DFT results

r2SCAN predicts that yttrium nitride (Fm-3m) (fixed ScN cell) (remark: doubtful: the gap is so narrow that the bands may be crossed or inverted) has a theoretical smallest direct gap of 0.061 eV. rigid-ion Morse (force field) gives zirconia (P4<sub>2</sub>/nmc) (under uniaxial strain of +1% in the [110] direction) (remark: doubtful) a volume of 11 Å³/atom. Experimentally, unstrained ZrO2 (P42/nmc) has a volume of 11.16 Å³/atom (diffraction). PBE predicts that Na2TiMoO6 (P4/mmm) has an elastic constant C44 of 68.94 GPa. PBEsol gives PbSnS<sub>2</sub> (P4/mmm) a volume of 25 Å³/atom. r2SCAN gives bcc iron (Im-3m) a density of states within about 0.2 eV of the Fermi level of 0.750 states/eV per atom, a mean Fermi velocity of 4.449 10⁵ m/s, a spin polarisation near the Fermi level of -67.71 %, a shear modulus (Hill average) of 65.03 GPa, a Young's modulus (Hill average) of 172.8 GPa and an elastic constant C11 of 216.0 GPa. When it is measured, the shear modulus is 83 GPa (298 K), the Young's modulus is 210 GPa (welded) and the C11 is 241 GPa (α, 298 K). PBEsol gives Al<sub>2</sub>LuYO<sub>6</sub> (P-3m1) ((0001)-plane biaxial strain: -2.4%) a strain normal to the (0001) plane of 2.561 %. GFN1-xTB (tight binding) predicts that Bi6TeSe5 (P3m1) has an elastic constant C44 of 25.13 GPa and a Poisson's ratio (Hill average) of 0.351. PBE predicts that SnFe3Ge2 (P-6m2) (spins ferromagnetic) has a density of states within about 0.4 eV of the Fermi level of 0.802 states/eV per atom, a spin polarisation near the Fermi level of -45.31 % and a largest spin moment on one atom of 1.502 μB.